Simulation summary

- Mn5Si3-type pentatitanium trisilicide: SCAN C33 285 GPa, C44 98.2 GPa, C66 90.3 GPa [measured: C33 = 268 GPa (hexagonal Ti5Si3, 298 K), C44 = 93 GPa (hexagonal Ti5Si3, 298 K), C66 = 89.3 GPa (single crystal, rectangular parallelepiped resonance)]